First-principles data

PBEsol gives Au4Nb [I4/m] (-0.8% strain applied along the [001] axis) a cell volume per atom of 16.9 Å³ per atom.
vdW-DF2 predicts that VHfCS [P-6m2] has a cell volume per atom of 14.1 Å³ per atom.
r²SCAN gives Ta2Hf [P-6m2] a cell volume per atom of 19.3 Å³ per atom.
HSE06 gives AlGaBaSe4 [P4/nbm] a cell volume per atom of 29.4 Å³ per atom.
optB88-vdW gives Rh2Nb [Cmmm] a cell volume per atom of 15.2 Å³ per atom.
MS-PBEl predicts that Al3CuLa [Fmm2] has a cell volume per atom of 19.6 Å³ per atom.
vdW-DF2 predicts that beryllium telluride (BeTe) [P42/mnm] (pressure: 4 GPa) has a cell volume per atom of 23.5 Å³ per atom.
HSE06 gives TaNi [P21/m] a cell volume per atom of 14.1 Å³ per atom.
PET-MAD-S 1.6 (machine-learned potential) gives nickel germanide (NiGe) [P4/nmm] a cell volume per atom of 13.0 Å³ per atom. In experiments on NiGe (Pnma), the volume is 13.40 Å³/atom (diffraction).
r²SCAN gives CdCaO2 [P4/mmm] a cell volume per atom of 13.4 Å³ per atom.
r²SCAN predicts that AgPdC2 [P63/mmc] has a cell volume per atom of 12.7 Å³ per atom.
r²SCAN gives aluminum antimonide (AlSb) [F-43m] a cell volume per atom of 29.5 Å³ per atom. Experimentally, it has a volume of 28.86 Å³/atom (diffraction).